DFT results

| formula | space group | system | functional | remark | result | experiment |
|---|---|---|---|---|---|---|
| Zn2AlBiO6 | R3 | - | r2SCAN | - | calculated smallest direct gap 1.533 eV | - |
| ordered Sc0.6Ga0.2Al0.2N | I4mm, tetragonal | cell parameters taken from Sc3InAlN5 | SCAN | - | calculated smallest direct gap 0.823 eV | - |
| Mg2Si | Fm-3m, cubic | +2% uniaxial strain parallel to [111] | PBEsol | doubtful: the gap is so narrow that the bands may be crossed or inverted | calculated smallest direct gap 1.705 eV | unstrained Mg2Si (Fm-3m): smallest direct gap 2.17 eV |
| TiSiC2 | P-4m2, tetragonal | at p = 6 GPa | r²SCANh | - | calculated smallest direct gap 1.494 eV | - |
| Mg2ZnO3 | Cc, monoclinic | (001) biaxial strain, ε = +1.2% | HLE17 | - | calculated smallest direct gap 3.724 eV | - |
| AgAlSe2 | P-4m2 | +1.2% biaxial strain in the (001) plane | HSE06 | - | calculated smallest direct gap 1.779 eV | unstrained AgAlSe2 (chalcopyrite, I-42d): band gap 2.55 eV |
| Cu2MgO4 | I41/amd | - | HSE06 | - | calculated smallest direct gap 2.728 eV | - |
| InN | F-43m, cubic | - | PBEsol0 | - | calculated smallest direct gap 1.031 eV | band gap 0.61 eV (zincblende, direct) |
| ordered Cs0.5Rb0.5HS | Pm, monoclinic | (100) biaxial strain, ε = +1.5% | r2SCAN | - | calculated smallest direct gap 3.571 eV | - |
| Ca4TeSeF4 | Cmmm | - | HSE06 | - | calculated smallest direct gap 3.282 eV | - |
| Al3AsSb2 | P3m1, trigonal | - | HSE06 | - | calculated smallest direct gap 1.102 eV | - |
| Ca2BN2Cl | R-3m, rhombohedral | - | HSE06 | - | calculated smallest direct gap 4.441 eV | Ca2BN2Cl (Pnma): band gap 3.99 eV (powder, diffuse reflectance) |
| Ta2WO8 | Cm, monoclinic | (001) biaxial strain, ε = +2.25% | HISS | - | calculated smallest direct gap 3.989 eV; energy relative to the unstrained cell 25.22 meV/atom; mean in-plane stress, positive in tension 12.91 GPa | - |
| Cs2HfBrI5 | I4mm, tetragonal | - | r²SCAN+SOC | - | calculated smallest direct gap 2.275 eV | - |
| MgSc2Se2Te2 | P1 | on the lattice of MgGa2Se2Te2 | DD-RSH-CAM | - | calculated smallest direct gap 2.914 eV | - |
| ordered Mg0.4Hg0.2Zn0.4O | R3m, rhombohedral | at p = 12 GPa | HSE06 | - | calculated smallest direct gap 1.302 eV | - |
| GaB2N2P | I-4m2, tetragonal | (110) biaxial strain, ε = -1.5% | PBEsol+D3(BJ) | - | calculated smallest direct gap 0.819 eV | - |
| InGa6N7 | R3m, rhombohedral | - | HSE06 | - | calculated smallest direct gap 1.878 eV | - |
| Mo3SSe4Te | Cm, monoclinic | - | optB86b-vdW | - | calculated smallest direct gap 1.301 eV | - |
| Cd2HgBe2S5 | R3m | - | HSE06 | - | calculated smallest direct gap 2.006 eV | - |
| InGa4AlSb6 | P3m1 | - | HSE06 | - | calculated smallest direct gap 0.490 eV; hole mass (harmonic mean over directions) 0.112 m_e | - |
| SnGe2Br6 | C2/m, monoclinic | - | evGW0@r²SCAN | - | calculated smallest direct gap 3.217 eV | - |
| Ba3MoO6 | C2/m, monoclinic | (010) biaxial strain, ε = +1% | PBE0+SOC | - | calculated smallest direct gap 4.428 eV | - |
| InAl3N4 | Pm | +2% biaxial strain in the (010) plane | HSE06 | - | calculated smallest direct gap 3.025 eV | - |